First-principles data

We ran PBE0@PBE on a 2D sheet of ordered In0.5Ga0.5Se (biaxial in-plane strain ε = +2.25%) and found that its computed energy gap is 2.44 eV.
We ran PBEsol on CsCuH2O2 (C2) (remark: without LO-TO splitting) and found that its maximum zone-center phonon frequency (no LO-TO splitting) is 3588 cm^-1.
We ran PBEsol on Hf2ZrSiO8 (Amm2) (on the lattice of Hf2ZrTiO8) and found that its directionally averaged hole effective mass (harmonic mean) is 2.683 mₑ.
We ran HSE06@PBE on SnPbO2 (Cm) and found that its computed energy gap is 2.08 eV.
We ran HSE03 on PbFe2TiO6 (R3) and found that its total magnetic moment per atom is 0.00 μ_B/atom.
We ran PBEsol on RhPt2Al (P3m1) (under 10 GPa) and found that its density of states within about 0.2 eV of the Fermi energy is 0.788 states/eV per atom and its ⟨v_F⟩ is 4.401 10⁵ m/s.
When Ru6AgNi (P-6m2) is calculated with MACE-MPA-0 (machine-learned potential), the incompressibility is 269 GPa.
We ran PBE on LiGeTaO5 (C2/c) (+2.4% [010] uniaxial strain, lateral dimensions fixed) and found that its electron effective mass m* is 1.03 mₑ.
When WMo2ReSe8 (Pmm2) is calculated with MACE-MPA-0 (machine-learned potential) (remark: doubtful: it includes the strain energy of another functional's geometry), the enthalpy of formation is -0.52 eV atom⁻¹.
We ran LDA on TaNbVN3 (P3m1) (uniaxial [0001] strain of +1.5%) and found that its cell volume per atom is 9.8 Å³ per atom.
We ran HSE06 on Pb2SnTiS6 (Amm2) and found that its computed E_g (direct) is 2.265 eV.
Experimentally, unstrained SiO2 (P3221) has a highest zone-centre phonon of 1157 cm⁻¹ (1.5 K, infrared reflectivity fit). When low quartz (SiO2) (uniaxial [1-100] strain of +3%) is calculated with rigid-ion Morse (force field) (remark: without LO-TO splitting), the maximum zone-center phonon frequency (no LO-TO splitting) is 1050 cm^-1.
When BaSrTi2O6 (Pm) is calculated with PBEsol, the electron effective mass m* is 0.75 mₑ.
We ran rev-vdW-DF2 on NaAgSe (P4/nmm) and found that its cell volume per atom is 23.4 Å³ per atom.
Experimentally, unstrained Ag (P63/mmc) has a volume of 18.04 Å³/atom (diffraction). We ran PBEsol on 4H-Ag (P63/mmc) (ε_biax = +1.2% in the (0001) plane) and found that its cell volume per atom is 16.9 Å³ per atom.
When a 2D sheet of ordered GaSe0.75S0.25 (biaxial in-plane strain ε = +0.5%) is calculated with PET-OMat-S (machine-learned potential), the strain energy is 0.427 meV atom⁻¹ and the avg. in-plane σ_2D (tension > 0) is 0.439 N/m.
When CoPtNi6Si8 (Pm) (under 5 GPa) is calculated with PET-OMat-S (machine-learned potential), the cell volume per atom is 12.2 Å³ per atom.
We ran PBE on Sr2AlTaO6 (P4/mmm) (remark: doubtful) and found that its electron effective mass m* is 0.43 mₑ.
When Na2Hf3Cl8 (R3m) is calculated with r2SCAN (remark: doubtful), the electron effective mass m* is 1.32 mₑ.
We ran PBEsol on Na3Sb (Pmm2) (+2.4% [010] uniaxial strain, lateral dimensions fixed) and found that its uniaxial stress σ (positive in tension) is 1.029 GPa.
When Ge2O3 (Cmcm) is calculated with rev-vdW-DF2, the cell volume per atom is 11.7 Å³ per atom.
When VAl (P-6m2) (ε_biax = +1.5% in the (0001) plane) is calculated with PET-OMat-S (machine-learned potential), the strain energy is 6.534 meV atom⁻¹ and the half-trace of the in-plane stress tensor (compression negative) is 4.147 GPa.
We ran HSE06@PBE on LuGaO3 (P63/mmc) and found that its computed E_g (direct) is 4.545 eV.
When As2Se5 (Fdd2) is calculated with rev-vdW-DF2 (remark: doubtful: it relaxed to a cell whose proportions differ from the given one's by over 8%), the electron effective mass m* is 0.54 mₑ.
When Cu6SeS5 (Cm) is calculated with AM05, the enthalpy of formation is -0.10 eV atom⁻¹.
We ran PET-OMAD-S (machine-learned potential) on C15 Be2Ta (under 6 GPa) and found that its lowest optical phonon frequency at Γ (imaginary shown as negative) is 168.6 cm^-1.
We ran WC on Al2InGaS6 (R3) and found that its directionally averaged hole effective mass (harmonic mean) is 0.647 mₑ.
We ran PBEsol on WAl2 (Fm-3m) and found that its enthalpy of formation is 0.73 eV atom⁻¹.
We ran PBE+D3(BJ) on a 2D sheet of ordered AlSe0.75S0.25 (remark: doubtful) and found that its CBM depth below vacuum is 4.06 eV.
When Ga6O (R-3m) is calculated with PBEsol, the cell volume per atom is 20.4 Å³ per atom.
As measured, SiC (P63mc) has a band gap of 2.86 eV (8H, indirect, exciton gap). When 8H-SiC is calculated with HSE06@PBE, the computed energy gap is 2.72 eV.
We ran LDA on ordered Ta0.5Nb0.5Cr2 (F-43m) (remark: doubtful: it includes the strain energy of another functional's geometry) and found that its enthalpy of formation is -0.06 eV atom⁻¹.